Computed values

| Compound | Space group | Theory | Result | measured |
|---|---|---|---|---|
| orthorhombic aluminum antimonide | Cmcm | DFT (LDA) | volume per atom 22.8 Å³/atom | AlSb (F-43m): volume = 28.86 Å³/atom (diffraction) |
| HfZrTa2NbC5 | Imm2 | LAK | calculated bandgap 0.00 eV | - |